compound & symmetry & functional & result & expt. \\
\hline
SiP2OF2 & P1 & r2SCAN+rVV10 with independent particles and HSE06's gap & ion-clamped dielectric constant within the independent-particle approximation (IPA) 5.38; spread in the absorption edge across light polarizations 1.70 eV; photovoltaic efficiency limit for an absorber thickness of 500 nm 31.2 %; α at λ = 589 nm 1.61 per μm & - \\
AgNbMoO6 & P-1 & r2SCAN with independent particles and HSE06's gap & ion-clamped dielectric constant within the independent-particle approximation (IPA) 5.15; spread in the absorption edge across light polarizations 0.36 eV; photovoltaic efficiency limit for an absorber thickness of 500 nm 7.2 %; α at λ = 589 nm 0.00 per μm & - \\
CsSnSb & P63mc & r2SCAN+rVV10 with independent particles and r2SCAN+rVV10's gap & ion-clamped dielectric constant within the independent-particle approximation (IPA) 10.97; spread in the absorption edge across light polarizations 0.79 eV & - \\
2H-SnS2 & - & r2SCAN+rVV10 with independent particles and r2SCAN+rVV10's gap & ion-clamped dielectric constant within the independent-particle approximation (IPA) 7.57; spread in the absorption edge across light polarizations 0.04 eV & electronic permittivity 5.7 (along c) \\